Be2(BO3)F·H2O (P1, No. 1) by DFT (r2SCAN) -> formation energy per atom -2.42 eV per atom
copper(III) fluoride (P6322, No. 182) by DFT (PBE) -> cell volume per atom 11.2 Å3/atom
Cu3ZnSb2 (P-4m2) by DFT (r2SCAN) -> theoretical band gap Eg 0.00 eV
KNd2CuSe4 (potassium neodymium copper selenide) (Cmcm, No. 63) by DFT (PBE) (remark: 4f levels left out) -> theoretical minimum vertical gap between the valence and conduction bands 0.95 eV
In2Po2Te (Cc, No. 9) by r²SCAN+rVV10 -> net spin moment 0.00 μB/atom
Na2CaCu2As2 (sodium calcium copper arsenide) (Pm, No. 6) by DFT (r2SCAN) -> cell volume per atom 23.5 Å3/atom
FeNbMoO7 (iron niobium molybdenum oxide) (P63, No. 173) by DFT (r2SCAN) -> formation energy per atom -2.22 eV per atom
BiIn2Te2 (bismuth indium telluride) (P-3m1, No. 164) by hybrid DFT (HSE06) -> theoretical minimum vertical gap between the valence and conduction bands 0.43 eV
Mn2Co4SnSb (manganese cobalt tin antimonide) (P4/mmm, No. 123) by DFT (PBE) -> net spin moment 1.38 μB/atom [experimental value: Co2MnSn0.5Sb0.5 (alloy, Fm-3m): saturation moment per atom = 1.315 μB (5 K, SQUID)]
RbBaNiO3 (rubidium barium nickel oxide) (C2/m, No. 12) by r²SCAN+U -> net spin moment 0.00 μB/atom
gadolinium chromite (Cmcm, No. 63) by r²SCAN+U -> formation energy per atom -3.08 eV per atom
Hg3Te2Br2 (I213, No. 199) by hybrid DFT (HSE06) -> theoretical band gap Eg 2.55 eV [experimental value: band gap = 2.5 eV]
LiCrMoF6 (lithium chromium molybdenum fluoride) (C2/c, No. 15) by DFT (PBE) -> maximum atomic magnetic moment μ_max 3.07 Bohr magnetons, saturation magnetization 0.10 T, magnetic energy difference ΔE = E_other − EFM (lowest-energy other order) -10.4 meV per magnetic atom
Cs2UO4 (I4/mmm) by DFT (PBE) -> net spin moment 0.00 μB/atom
Rb2CrBr4 (rubidium chromium bromide) (P4/mmm, No. 123) by r²SCAN+U -> net spin moment 0.00 μB/atom
KLi2Bi (Pmmn) by hybrid DFT (HSE06) -> formation energy per atom -0.58 eV per atom
Cs3AgAu2Sb2 (cesium silver gold antimonide) (C2/m, No. 12) by hybrid DFT (HSE06) -> formation energy per atom -0.50 eV per atom
RaOs2O6 (radium osmium oxide) (P41212, No. 92) by DFT (r2SCAN) -> maximum atomic magnetic moment μ_max 1.04 Bohr magnetons, saturation magnetization 0.00 T, magnetic energy difference ΔE = E_other − EFM (lowest-energy other order) -201 meV per magnetic atom
intermetallic NdMg (Pm-3m, No. 221) by DFT (PBE) -> incompressibility 38 GPa
cubic elpasolite Cs2NaTmF6 by DFT (PBE) (remark: 4f levels left out) -> theoretical band gap Eg 6.88 eV
SnSiTe3 (P-31m, No. 162) by r²SCAN+rVV10 -> net spin moment 0.00 μB/atom
intermetallic YbAuBi (P63mc, No. 186) by r²SCAN+rVV10 -> ρ_calc 12.66 g/cm³, formation energy with respect to competing phases 56 meV atom⁻¹, crystal binding energy relative to isolated atoms 3.61 eV per atom, DOS at EF 0.25 per eV per atom
CeCo2P2 (cerium cobalt phosphide) (I4/mmm, No. 139) by DFT (PBEsol) -> base-10 logarithm of the Kondo temperature in K 3.6, empty-shell (4f⁰) fraction of cerium in the Kondo model 37 %, 4f hybridization strength averaged over the 3 eV below the Fermi level 146 meV
chromium titanium aluminum carbide (P63/mmc, No. 194) by DFT (r2SCAN) -> incompressibility 164 GPa